Computed values

At the PBEsol level, orthorhombic Zn6S5Se in C222 shows a VRH shear modulus G of 33.60 GPa, a Young's modulus (Voigt–Reuss–Hill average) of 87.91 GPa, a Poisson's ratio (Hill) of 0.308, an isotropic aggregate VP of 5.227 km s⁻¹, a polycrystalline shear wave velocity of 2.752 km s⁻¹ and a Debye temperature ΘD from the average sound velocity of 339.2 K.

According to MACE-MPA-0 (machine-learned potential), monoclinic ReVWMoS8 in Cm (remark: doubtful: it includes the strain energy of another functional's geometry) has a ΔHf of -0.73 eV/atom.

According to HSE06, the (010) surface of CaYRhGa in Amm2 (6.0 Å film) has a near-Fermi-level density of states (DOS, window half-width ≈ 0.2 eV) of 0.704 states/eV per atom.

At the PBEsol level, the (10-11) surface of Ta6Fe7 in R-3m (12.3 Å film) shows a magnetic moment of 0.66 μ_B/atom.

According to PET-OMAD-S (machine-learned potential), tetragonal PdLaSi in I4_1md has a bulk elastic modulus of 95 GPa.

At the LDA level, an antimony-on-silicon substitution (next to 4 Mo, 1 Si and 4 Ti) in monoclinic Mo3Ti2Si4 in P2_1/c (1 of 16 replaced) (remark: doubtful: it includes the strain energy of another functional's geometry) shows an energy of substitution of 2.05 eV.

According to HSE06, Pt substituting for Si in FeSi-type RuSi in P213 (1 in 16) has a calculated widest gap in the density of states around EF of 0.207 eV and a calculated ε(lowest unoccupied) − ε(highest occupied) of 0.207 eV. Measurements on undoped RuSi (P213) find a band gap of 0.26 eV (electrical transport).

At the r2SCAN level, hexagonal SnPt shows a cell length a of 4.142 Å and a c-axis length of 5.466 Å. In the lab, it shows a = 4.1, c = 5.43 Å (NiAs type, composition may deviate from nominal).

According to HSEsol, a (100) film of Au2Ag3 (about 10 Å thick, with Zn for the outermost Ag) has a WF of 4.75 eV.

At the EAM (force field) level, orthorhombic AlCo6Fe5 in Immm shows a VRH shear modulus G of 67.14 GPa, a Young's modulus (Voigt–Reuss–Hill average) of 178.3 GPa, a Poisson's ratio (Hill) of 0.328, an isotropic aggregate VP of 5.778 km s⁻¹, a polycrystalline shear wave velocity of 2.924 km s⁻¹ and a Debye temperature ΘD from the average sound velocity of 430.7 K.

At the HISS level, a (110)-oriented tetragonal ZnAgGd2 surface in P4/mmm (5.1 Å thick) shows a magnetic moment of 4.09 μ_B/atom.

At the r²SCAN+rVV10 level, a two-dimensional structure of hexagonal ZnSnS2 in P6_3mc (2L) shows a mean nearest-neighbor separation of 2.426 Å, a distance between the outermost atomic planes of 12.47 Å and a mean spacing of neighbouring layers of 7.891 Å.

At the PBEsol level, orthorhombic BiIn2Ti5 in Fmmm shows a volume per atom of 18.3 Å³/atom.

At the r²SCAN+SOC level, a neutral bismuth vacancy defect in hexagonal Bi2GaZr6 in P-62m (27-site supercell, all Δμ = 0 relative to the elemental phases) (remark: doubtful: it includes the strain energy of another functional's geometry) shows a formation energy E_f of 3.97 eV.

According to PBEsol, a sheet of In2Ga6Se7S has a calculated widest gap in the density of states around EF of 1.844 eV and a calculated ε(lowest unoccupied) − ε(highest occupied) of 1.844 eV.

At the TM level, trigonal RhMgRbCl6 in P312 (remark: doubtful) shows a hole effective mass (harmonic mean over directions) of 5.108 m_0.

According to PET-MAD-S 1.6 (machine-learned potential), ScTaN2 in P63/mmc has a ΔHf of -1.91 eV/atom.

According to LDA, YGaGe in P3m1 has a calculated VBM–CBM gap of 0.00 eV.

According to EAM (force field), a (010)-oriented orthorhombic AlAgZr surface in Cmcm (8.0 Å thick) has a surface formation energy of 1.11 J/m^2.

At the r²SCAN+rVV10 level, a neutral Pt-on-Co antisite in CoPt6Sn in P4/mmm (32-atom cell) (remark: doubtful) shows a total magnetization of the cell of 2.04 Bohr magnetons.

At the HSE06 level, a (110)-oriented monoclinic AlZnLa surface in C2/m (11.8 Å thick) shows a WF of 3.10 eV.

At the HSE06 level, a neutral molybdenum-on-chromium antisite in tetragonal CrMo4 in I4/m (25 atoms per supercell) shows a near-Fermi-level density of states (DOS, window half-width ≈ 0.4 eV) of 0.479 states/eV per atom.

According to PBEsol, the (001) surface of Hf2TiO6 in P42/mnm (4.7 Å film) has a VBM depth below vacuum of 4.24 eV.

According to r2SCAN, the (110) surface of Ga2GeBi in I-42d (10.6 Å film) has a calculated VBM–CBM gap of 0.00 eV.